Computed values

At the rev-vdW-DF2 level, Ge2Bi2Se5 (space group R3m) shows a lowest optical phonon at the zone centre (negative if imaginary) of 24.72 cm⁻¹.

At the r²SCAN+SOC level, AgSc3As2Se2 (space group P-4m2) shows a formation energy of -1.13 eV/atom.

At the MACE-MPA-0 (machine-learned potential) level, LiTlZrF6 (space group P312) (under biaxial strain of +3% in the (0001) plane, other dimensions fixed) shows an energy relative to the unstrained cell of 5.753 meV/atom and a mean in-plane stress, positive in tension of 1.560 GPa.

At the r2SCAN meta-GGA level, tetragonal yttrium disilicide (+1.5% (001) biaxial strain) shows a strain normal to the (001) plane of -2.361 %.

According to DFT-LDA, CaSr3S4 (space group P4/mmm) (+1.5% (100) biaxial strain) has an energy relative to the unstrained cell of 4.165 meV/atom and a mean in-plane stress, positive in tension of 1.727 GPa.

At the PET-OMat-S+D3(BJ) (machine-learned potential) level, Sr2CrNbO6 (space group C2/m) (under uniaxial strain of +3% in the [010] direction, other dimensions fixed) (remark: not the ground state; without LO-TO splitting) shows a highest zone-center phonon of 783 cm-1.

At the HSE06 hybrid DFT level, Hg2Zn4SeTe5 (space group P3m1) shows a calculated smallest direct gap of 0.506 eV.

At the DFT (PBEsol) level, MgCu3In2 (space group P-3m1) shows a lowest optical phonon at the zone centre (negative if imaginary) of 56.54 cm⁻¹.

At the DFT (PBEsol) level, BaSr2O3 (space group Immm) shows a lowest optical phonon at the zone centre (negative if imaginary) of -189.2 cm⁻¹, a mean electronic relative permittivity of 4.101 and a long-wavelength refractive index (mean over directions) of 2.025.

At the MACE-MPA-0 (machine-learned potential) level, VCu2 (space group Cmcm) shows a volume of 12.5 Å³/atom.

According to DFT (PBEsol), Cd2ScBiO6 (space group R3) has an elastic constant C13 of 101.2 GPa, an elastic constant C33 of 175.9 GPa, an elastic constant C44 of 63.97 GPa, a Poisson's ratio (Hill average) of 0.315, a longitudinal speed of sound in a polycrystal of 5.576 km/s and a transverse speed of sound in a polycrystal of 2.896 km/s.

At the r²SCAN+SOC level, MoP (space group Cmcm) shows a volume of 14.0 Å³/atom. When MoP (P-6m2) is measured, the volume is 14.35 Å³/atom (diffraction).

At the AM05 level, TiCoSi (space group P63mc) shows a formation energy of -0.81 eV/atom.

According to DFT (PBEsol), LuWN3 (space group Pm) has a mean distance from the Lu site to its 6 nearest neighbours of 2.275 Å.

At the PET-OMAD-S (machine-learned potential) level, In2Al3PAs4 (space group I-4m2) (under 6 GPa) shows a volume of 22.5 Å³/atom.

At the r2SCAN meta-GGA level, AuAg2 (space group C2/m) (-0.75% (001) biaxial strain) shows a lowest optical phonon at the zone centre (negative if imaginary) of 47.13 cm⁻¹.